DFT results

HfN2OTi in I4mm, no. 107 by HSE06 → calculated bandgap 2.15 eV
Be2CaP2 in P-3m1, no. 164 by PBEsol → E_f -0.77 eV/atom
In5NP2As2 in R3m, -0.8% biaxial strain in the (0001) plane by PBEsol → cell volume per atom 24.1 Å3/atom
AlGaS2 in Cm, no. 8 by SG4 → electron effective mass m* 0.71 m_0
P2ScZr in P4/mmm, no. 123 by PBEsol → product of resistivity and electron mean free path, averaged over directions 13.41 10⁻¹⁶ Ω m², ρλ perpendicular to the c-axis 13.89 10⁻¹⁶ Ω m², ρ_0λ along c 12.55 10⁻¹⁶ Ω m², Poisson's ratio (Voigt–Reuss–Hill average) 0.247, longitudinal sound speed in the polycrystalline material 7.074 km/s, S-wave velocity of the polycrystalline material 4.098 km/s
Mg2O4Si in P-3m1, no. 164 by DD-r²SCANH → calculated minimum vertical band gap 8.989 eV [experiment: Mg2O4Si (forsterite, Pnma): band gap 8.4 eV (single crystal)]
Co2P2Zr in P-3m1, no. 164, +3% uniaxial strain along [11-20] by MACE-MPA-0 (machine-learned potential) → cell volume per atom 14.3 Å3/atom
CdSiN2 in I-42d, at 10 GPa by PBEsol → lowest ω_opt(Γ) (< 0 if imaginary) 128.8 1/cm, mean clamped-ion dielectric constant 5.657, zero-frequency electronic refractive index (directional average) 2.378, birefringence Δn (n_e − n_o) -0.066
AlInS6Y2 in R3, no. 146 by LDA → cell volume per atom 21.4 Å3/atom
Ga2In2P3Sb in Cmm2, no. 35 by r2SCAN → directionally averaged hole effective mass (harmonic mean) 0.120 m_0, Hill shear modulus 38.12 GPa, isotropic Young's modulus in the Voigt–Reuss–Hill (VRH) scheme 96.22 GPa, Poisson's ratio (Voigt–Reuss–Hill average) 0.262, empirical Vickers hardness estimate 5.756 GPa
Al3As2InSb2 in R3m, no. 160 by r2SCAN → lowest ω_opt(Γ) (< 0 if imaginary) 41.07 1/cm
tetragonal Cu2HgI4, -1.5% uniaxial strain along [001] by TM → calculated minimum vertical band gap 0.755 eV [experiment: Cu2HgI4 (I-42m): band gap 1.96 eV (film, optical measurement)]